Within DFT (r2SCAN), ScHf₂N (space group P6₃/mmc) (+1.5% equibiaxial strain in (101̄0)) is found to have a cell length c of 15.89 Å, a mass density of 9.603 g/cm3, a mean nearest-neighbour (NN) spacing of 2.486 Å, a shortest Hf–neighbor distance in the first coordination shell of 2.244 Å, a d_max from Hf to its first coordination shell of 2.273 Å and an ε_zz (z normal to the (101̄0) plane) of -0.804 %. Within DFT (r2SCAN), WNb₃Ta₄ (space group P4/mmm) (under uniaxial strain of +1.6% in the [100] direction) is found to have a cell length c of 13.12 Å, a mass density of 13.83 g/cm3, a mean nearest-neighbour (NN) spacing of 2.836 Å, a shortest W–neighbor distance in the first coordination shell of 2.810 Å, a d_max from W to its first coordination shell of 2.810 Å and an average lateral strain of -0.579 %. Within DFT (PBEsol), MnCoGe (space group I4mm) (remark: doubtful) is found to have a cell length c of 8.810 Å. gallium monosulfide (space group R3̄m) (under uniaxial strain of +1.2% in the [112̄0] direction) was studied in HSE06+D3, where its cell length c equals 23.46 Å, its mass density equals 3.843 g/cm3, its mean nearest-neighbour (NN) spacing equals 2.325 Å, its shortest S–neighbor distance in the first coordination shell equals 2.325 Å, its d_max from S to its first coordination shell equals 2.336 Å and its average lateral strain equals -0.833 %. In the lab, unstrained GaS (3-layer polytype, R-3m) shows a = 3.605, c = 23.45 Å (powder X-ray diffraction). In the lab, unstrained GaS (hexagonal (lamellar), P63/mmc) shows a density of 3.86 g/cm³. Ni6SiGe (space group P4/mmm) (+1% uniaxial strain along [100]) was studied in DFT (r2SCAN), where its cell length c equals 6.981 Å, its mass density equals 8.738 g/cm3, its mean nearest-neighbour (NN) spacing equals 2.446 Å, its shortest Si–neighbor distance in the first coordination shell equals 2.433 Å, its d_max from Si to its first coordination shell equals 2.483 Å and its average lateral strain equals -0.324 %. In₇P₅As₂ (space group I4̄m2) (+3% equibiaxial strain in (100)) was studied in DFT (r2SCAN), where its cell length c equals 42.95 Å, its mass density equals 4.761 g/cm3, its mean nearest-neighbour (NN) spacing equals 2.599 Å, its shortest P–neighbor distance in the first coordination shell equals 2.583 Å, its d_max from P to its first coordination shell equals 2.623 Å and its ε_zz (z normal to the (100) plane) equals -1.776 %. Within DFT (r2SCAN), germanium(II) selenide (space group P6₃/mmc) (-1.2% equibiaxial strain in (101̄0)) is found to have a cell length c of 6.967 Å, a mass density of 5.637 g/cm3, a mean nearest-neighbour (NN) spacing of 2.813 Å, a shortest Se–neighbor distance in the first coordination shell of 2.813 Å, a d_max from Se to its first coordination shell of 2.842 Å and an ε_zz (z normal to the (101̄0) plane) of 1.155 %. In experiments on unstrained GeSe (Pnma), the density is 5.6 g/cm³. NaKFrP (space group P3̄m1) was studied in hybrid DFT (HSE06) (remark: doubtful: two programs disagree under PBEsol), where its cell length c equals 13.86 Å. Within DFT (PBEsol), CuMnHf₄ (space group P4/mmm) (under uniaxial strain of -1% in the [100] direction) is found to have a cell length c of 10.72 Å, a mass density of 13.06 g/cm3, a mean nearest-neighbour (NN) spacing of 2.756 Å, a shortest Cu–neighbor distance in the first coordination shell of 2.810 Å, a d_max from Cu to its first coordination shell of 3.160 Å and an average lateral strain of 0.323 %. SnRh₂Ba (space group P6₃/mmc) (-1% equibiaxial strain in (101̄0)) was studied in DFT (r2SCAN), where its cell length c equals 11.08 Å, its mass density equals 7.684 g/cm3, its mean nearest-neighbour (NN) spacing equals 2.776 Å, its shortest Ba–neighbor distance in the first coordination shell equals 3.151 Å, its d_max from Ba to its first coordination shell equals 3.151 Å and its ε_zz (z normal to the (101̄0) plane) equals 0.614 %. Pb₂WMoHf₄ (space group P4/mmm) (+2% equibiaxial strain in (100)) was studied in DFT (r2SCAN), where its cell length c equals 6.667 Å, its mass density equals 14.11 g/cm3, its mean nearest-neighbour (NN) spacing equals 2.912 Å, its shortest Pb–neighbor distance in the first coordination shell equals 3.054 Å, its d_max from Pb to its first coordination shell equals 3.527 Å and its ε_zz (z normal to the (100) plane) equals -2.074 %. KLaZrSnO6 (space group I-4) (-1% biaxial strain in the (110) plane) was studied in DFT (r2SCAN), where its cell length c equals 8.218 Å, its mass density equals 5.989 g/cm3, its mean nearest-neighbour (NN) spacing equals 2.162 Å, its shortest K–neighbor distance in the first coordination shell equals 2.720 Å, its d_max from K to its first coordination shell equals 3.524 Å and its ε_zz (z normal to the (110) plane) equals 0.718 %.